Simulation summary

## Ga₃PAs₂ (Cmc2₁)
PET-OMat-S (machine-learned potential) results
volume: 22.8 Å³ per atom

## MoSi (Pm-3m)
PET-OMat-S (machine-learned potential) results
energy of formation: -0.10 eV per atom

## In₃Se (R-3m)
LAK results
volume: 30.2 Å³ per atom

## NaBiO₂ (C2/c)
r2SCAN results
remark: without LO-TO splitting
top optical phonon: 494 cm⁻¹

## InB₅P₄As₂ (P3m1)
r2SCAN results
density: 4.194 g/cm³
mean distance to the nearest neighbour: 2.032 Å
lattice constant a: 3.210 Å
lattice constant c: 19.64 Å
mean distance from the B site to its 4 nearest neighbours: 1.981 Å

## AgAl₇ (Pmmm)
PBEsol results
remark: without LO-TO splitting
top optical phonon: 314 cm⁻¹

## Nb₄WCN₄ (P-6m2)
r2SCAN results
resistivity from phonons at 300 K (in the basal plane): 28.24 μΩ cm
resistivity from phonons at 300 K (along c): 366.0 μΩ cm
electron-phonon coupling constant λ: 0.251
electrons' mean free path at 300 K: 6.954 nm

## MgLuNO (Pmma)
r2SCAN results
volume: 13.6 Å³ per atom

## Fe₂Al₃Ga (C2), -1% biaxial strain parallel to (001)
PBEsol results
remark: doubtful: the gap is so narrow that the bands may be crossed or inverted
computed band gap: 0.12 eV

## BaMn₂Sb₂ (I4/mmm), +2% [100] uniaxial strain
r2SCAN results
remark: not the ground state; doubtful
energy relative to the unstrained cell: 2.156 meV/atom
uniaxial stress, positive in tension: 1.184 GPa

## orthorhombic lanthanum yttrium oxide (Pnma), -2.4% biaxial strain parallel to (001)
r2SCAN results
lattice constant a: 5.943 Å
lattice constant b: 8.322 Å
lattice constant c: 6.007 Å
density: 6.167 g/cm³
mean distance to the nearest neighbour: 2.260 Å
shortest distance from Y to its first shell of neighbours: 2.235 Å
expt.: LaYO3 (orthorhombic perovskite, Pnma): a = 5.89, b = 6.086, c = 8.511 Å (Pbnm setting, on the paper's own axes)

## LiAg₄Br₅ (I4/m)
vdW-DF-cx results
volume: 22.5 Å³ per atom

## In₂BP₃ (I-4m2)
PET-OMAD-S (machine-learned potential) results
lowest optical phonon at the zone centre (negative if imaginary): 53.61 cm⁻¹
mean lattice thermal conductivity at 300 K: 14.00 W/(m K)
lattice thermal conductivity across the c axis at 300 K: 16.19 W/(m K)
mean lattice thermal conductivity at 300 K with a single isotope of each element: 14.09 W/(m K)

## GaAlSb2 (I-42d)
PBEsol results
elastic constant C33: 80.93 GPa
elastic constant C44: 38.33 GPa
highest zone-centre vibration of the computed cell: 312.7 cm⁻¹
Poisson's ratio (Hill average): 0.260
Vickers hardness (empirical estimate): 4.552 GPa
longitudinal speed of sound in a polycrystal: 4.361 km/s
expt.: Al0.5Ga0.5Sb (alloy, F-43m): Knoop hardness = 335 kgf/mm² (polycrystal)

## Mg2V2O7 (P-1), -1% biaxial strain in the (010) plane
PBEsol results
lowest optical phonon at the zone centre (negative if imaginary): 69.02 cm⁻¹
mean electronic relative permittivity: 4.072
long-wavelength refractive index (mean over directions): 2.018

## Y₆BiO₁₂ (R-3), -1.6% [0001] uniaxial strain
r2SCAN results
remark: without LO-TO splitting
top optical phonon: 642 cm⁻¹

## BAl₂As₂Sb (Pm)
PBEsol results
remark: doubtful
static permittivity: 12.4

## V₂TiMoSi₄ (Pm)
SG4 results
density of states within about 0.2 eV of the Fermi level: 0.830 states/eV per atom

## AgSb₃ (P4/mmm), using the AgIn₃ cell parameters
r2SCAN results
resistivity times mean free path, ρλ (in the basal plane): 7.040 10⁻¹⁶ Ω m²
resistivity times mean free path, ρλ (along c): 10.38 10⁻¹⁶ Ω m²

## Ba₃La (Cmmm)
HSE06 results
remark: without LO-TO splitting
top optical phonon: 75 cm⁻¹

## Hf₂N₂S (I4/mmm)
AK13 results
mean electronic relative permittivity: 5.151
long-wavelength refractive index (mean over directions): 2.270

## Be₂SSe (P-4m2), +0.8% [110] uniaxial strain
PBEsol results
energy relative to the unstrained cell: 0.288 meV/atom
uniaxial stress, positive in tension: 0.893 GPa

## Sr₃OSe₂ (P-3m1), using the Sr₃OS₂ cell parameters
HSE06 results
mean distance to the nearest neighbour: 2.832 Å
mean distance from the Se site to its 6 nearest neighbours: 2.982 Å

## AlGaTe₃ (Cc), -1% biaxial strain parallel to (100)
mTASK results
computed band gap: 1.41 eV

## ZrRuCoP₂ (I-4m2)
PBEsol results
energy of formation: -0.96 eV per atom

## Mg₂In₂IBr₃Cl₂ (Fmmm)
TPSSh results
computed band gap: 3.07 eV

## GaSi₃C₃N (Pm)
r2SCAN results
computed band gap: 3.03 eV

## SiSn (P3m1), +1.2% biaxial strain parallel to (10-10)
vdW-DF-cx results
density of states within about 0.2 eV of the Fermi level: 0.193 states/eV per atom

## MoZn₃Ga₃ (R-3m)
r2SCAN results
volume: 15.9 Å³ per atom

## Ra₂ZnSeO₆ (Fm-3m)
HISS+SOC results
volume: 13.1 Å³ per atom

## Nb₅TaIr₂ (P-4m2)
SevenNet-l3i5 (machine-learned potential) results
remark: without LO-TO splitting
top optical phonon: 272 cm⁻¹

## Ti₆Mn₄FeRu (I4/mmm)
optB88-vdW results
computed band gap: 0.00 eV